With LDA, we obtain for the (11-20) surface of AlAgZr in #187 (9.0 Å slab) a theoretical Eg of 0.00 eV. Calculations on the (001) surface of NiRu2 in #63 (6.3 Å slab) with PBEsol yield a surface energy per unit area of 2.70 J m-2. Calculations on a neutral Rh-on-Ga antisite in Sc3Rh2PdGa3 in P31m (27-atom cell) with optB88-vdW yield a DOS within ~0.4 eV of EF of 0.632 states/eV per atom. With LDA, we obtain for the (100) surface of K2CdSbH in P21/m (7.1 Å film) an EA of 0.85 eV. Experimentally, CaFeOSe (Cmc21) has an ordered moment of 3.52 μB (for Fe, 5 K, powder neutron diffraction). With EV93, we obtain for CaFeOSe in P21 a maximum local spin moment of 3.301 μ_B. Calculations on the (100) surface of SnNbHf in #139 (8.0 Å slab) with r²SCAN-L yield an E_vac − EF of 4.27 eV. With r²SCAN+rVV10, we obtain for an Al-on-Zn substitution (Al_Zn) (site 4 of 5) in Zn7PtSr2 in #21 (on 1 of 21 sublattice sites) a DOS within ~0.4 eV of EF of 0.429 states/eV per atom. Calculations on neutral Ga on the In site (Ga_In) (next to 3 As and 1 P) in ordered In0.375Ga0.625P0.25As0.75 in #5 (32-atom simulation cell, with respect to the elemental phases) with r²SCAN yield a ΔEf of -0.20 eV. With HSE06, we obtain for an In-on-Al substitution (In_Al) in Al3Cu3Ni2 in #189 (on 1 of 9 sublattice sites) a DOS within ~0.4 eV of EF of 0.214 states/eV per atom. With PBEsol, we obtain for Cd substituting for Tl in Tl2ReCl6 in Fm-3m (1 in 8) (remark: not the ground state; doubtful: the cell's symmetry or starting geometry may have kept it from a lower structure) a theoretical max. energy gap near EF of 0.509 eV and a theoretical HOMO-LUMO energy gap ΔEHL of 0.509 eV. Calculations on a thin (001)-oriented layer of LaCaSi2 (roughly 13 angstroms thick, using the ordered phase's crystallographic axes, outermost silicon atoms replaced by tin) with PBEsol yield a DOS within ~0.2 eV of EF of 0.500 states/eV per atom. With WC, we obtain for AuHf4S8 in #216 a theoretical Eg of 0.00 eV. With HSE06, we obtain for the (010) surface of V2TiMoO8 in Immm (9.8 Å film) a DOS within ~0.2 eV of EF of 0.090 states/eV per atom, a degree of spin polarisation around EF of 100 % and a maximum local spin moment of 1.622 μ_B. Calculations on the (110) surface of Ni4AgAl5 in P4/mmm (4.1 Å film) with r²SCAN yield a surface energy per unit area of 1.60 J m-2. Calculations on ordered Hf0.5Zr0.5O in #150 with r²SCAN yield a DOS within ~0.4 eV of EF of 0.042 states/eV per atom and a ZrO–HfO mixing energy (P-62m endmembers as reference) of 1.873 meV/atom. Calculations on ε-tantalum nitride in #189 with TASK yield a DOS within ~0.4 eV of EF of 0.089 states/eV per atom. Calculations on a thin (001)-oriented layer of Sn2Ca4N (roughly 7 angstroms thick, using the ordered phase's crystallographic axes, outermost calcium atoms replaced by magnesium) with PBEsol yield a DOS within ~0.2 eV of EF of 0.328 states/eV per atom. Calculations on Al8Ni in #139 with WC yield a DOS within ~0.4 eV of EF of 0.426 states/eV per atom. With AM05, we obtain for a Bi-on-Te substitution (Bi_Te) (site 3 of 7) in Zn2Hg3Cd2Te7 in #8 (on 1 of 21 sublattice sites) a theoretical HOMO-LUMO energy gap ΔEHL of 0.000 eV. Calculations on Sb substituting for Pt (site 3 of 4) in a sheet of Pt4S3Se5 (1 in 12) with PBEsol (remark: doubtful) yield an E_vac − EF of 4.43 eV. With SevenNet-l3i5 (machine-learned potential), we obtain for a C-on-S substitution (C_S) (4-fold site) in V3S4 (trivanadium tetrasulfide) in #176 (on 1 of 16 sublattice sites) an energy of substitution of 2.87 eV. Calculations on a (100) film of FeCo4Ge (about 15 Å thick (on the ordered crystal's own axes), with Pt for the outermost Co) with LDA yield a theoretical Eg of 0.00 eV. With HSE06, we obtain for a neutral missing La atom (V_La) in GaIr3La2 in #166 (24-atom simulation cell, with respect to the elemental phases) (remark: doubtful: it includes the strain energy of another functional's geometry) a ΔEf of 2.55 eV. Calculations on a neutral missing B atom (V_B) (site 2 of 2) in Cd5B3O9F in #8 (36-atom simulation cell, with respect to the elemental phases) with PBEsol yield a ΔEf of 7.98 eV. With PBEsol+DMFT, we obtain for the (100) surface of TaNb2Ge2 in P4/mbm (3.4 Å film) a largest lasting magnetic moment of any d shell in the paramagnetic regime of 0.128 μ_B, a largest unscreened (instantaneous) d-shell local moment of 1.769 μ_B and a quasi-particle mass in units of the bare band mass of 1.088. With r²SCAN, we obtain for the (0001) surface of In3Rh2 in #164 (10.9 Å slab) an E_vac − EF of 4.41 eV. Calculations on the (100) surface of Zn8Ta in #139 (8.2 Å slab) with r²SCAN+SOC yield a DOS within ~0.2 eV of EF of 0.428 states/eV per atom. Calculations on the (110) surface of SnNiBa in #198 (9.7 Å slab) with PBEsol yield an E_vac − EF of 2.64 eV. With PBEsol, we obtain for a vanadium-on-Sn substitution in Sr2SnO4 (strontium orthostannate) in #64 (on 1 of 4 sublattice sites) a total spin moment ms of the cell of 1 μ_B and a maximum local spin moment of 0.800 μ_B. Calculations on Al8Cr in #139 with r²SCAN+rVV10 yield an atomic volume of 15.5 Å3/atom. With rMS-RPBEl, we obtain for the (100) surface of Sn2AuPdSr in #129 (9.3 Å slab) a DOS within ~0.2 eV of EF of 0.543 states/eV per atom. Calculations on NiBa3O4 in #167 with PBEsol+DMFT yield a largest lasting magnetic moment of any d shell in the paramagnetic regime of 1.878 μ_B and a largest unscreened (instantaneous) d-shell local moment of 1.923 μ_B.